Simulation summary

1. PtSe2, sheet, +1.2% uniaxial strain in its plane, at right angles to a shortest lattice vector: GLLB-SC orientationally averaged effective hole mass (harmonic average) 1.441 m0
2. Y3Sc2AlN6 [P3m1]: DFT (PBE) ρ 5.132 g/cc, nearest-neighbor distance averaged over all atoms 2.306 angstrom, unit cell dimension a 3.301 angstrom, c 16.03 angstrom, Al-site bond length averaged over the 6 nearest neighbours 2.209 angstrom
3. WTiO4 [Pnc2]: DFT (PBEsol) unit cell dimension a 4.946 angstrom, b 4.620 angstrom, c 5.626 angstrom, ρ 7.638 g/cc, nearest-neighbor distance averaged over all atoms 1.944 angstrom
4. TiWTaC3 [P3m1], -1.5% biaxial strain in the (0001) plane: LDA (VWN) D(E) averaged from about 0.2 eV below to about 0.2 eV above EF 0.348 states/eV per atom
5. AuBSe2 [P3m1]: DFT (PBEsol) (remark: doubtful) Fermi-surface average of vF 8.694 10⁵ m/s
6. ZrSSe [P3m1]: rev-vdW-DF2 K0 37 GPa
7. ordered Ca0.5Ba0.5O2 [P2_1/c]: DFT (PBEsol) theoretical energy gap 2.83 eV
8. TaNO [C2/m], +2% biaxial strain in the (001) plane: PET-OMAD-S (machine-learned potential) strain energy Es 15.70 meV/atom, average in-plane normal stress (+ tensile, − compressive) 9.157 GPa
9. ordered NiGe0.25Si0.75 [R3], +1% biaxial strain in the (0001) plane, other dimensions held: DFT (PBEsol) D(E) averaged from about 0.2 eV below to about 0.2 eV above EF 0.347 states/eV per atom, strain energy Es 2.786 meV/atom, average in-plane normal stress (+ tensile, − compressive) 3.942 GPa
10. GaAs (gallium arsenide), +3% uniaxial strain along [110]: bond-order (force field) (remark: without LO-TO splitting) ω_max(Γ) 301 cm-1; vs expt.: unstrained GaAs (F-43m): highest zone-centre phonon 268.2 cm⁻¹ (far-infrared ellipsometry)
11. LaTiO2Se [P4/mmm], on the lattice of LaTiO2S: r2SCAN meta-GGA nearest-neighbor distance averaged over all atoms 2.238 angstrom, Se-site bond length averaged over the 2 nearest neighbours 2.383 angstrom
12. Nb4VC2N3 [P-6m2]: DFT (PBEsol) enthalpy of formation -0.91 eV/atom
13. Mo3SnS8 [Pmm2], -1.2% biaxial strain in the (010) plane: PBE+D3(BJ) strain energy Es 3.885 meV/atom, average in-plane normal stress (+ tensile, − compressive) -2.722 GPa
14. MnI2 [C2/m], +1.6% uniaxial strain along [010], other dimensions held: rev-vdW-DF2 magnetic moment per atom 0.00 μB per atom
15. Au2AgSn [P-6m2], -0.8% biaxial strain in the (0001) plane: DFT (PBEsol) D(E) averaged from about 0.2 eV below to about 0.2 eV above EF 0.464 states/eV per atom, Fermi-surface average of vF 8.420 10⁵ m/s, strain energy Es 0.588 meV/atom, average in-plane normal stress (+ tensile, − compressive) -0.334 GPa
16. Ti2N (dititanium nitride) [R-3m]: PET-MAD-S 1.6 (machine-learned potential) volume per atom 12.5 A^3/atom; vs expt.: Ti2N (I41/amd): volume 12.58 Å³/atom (diffraction)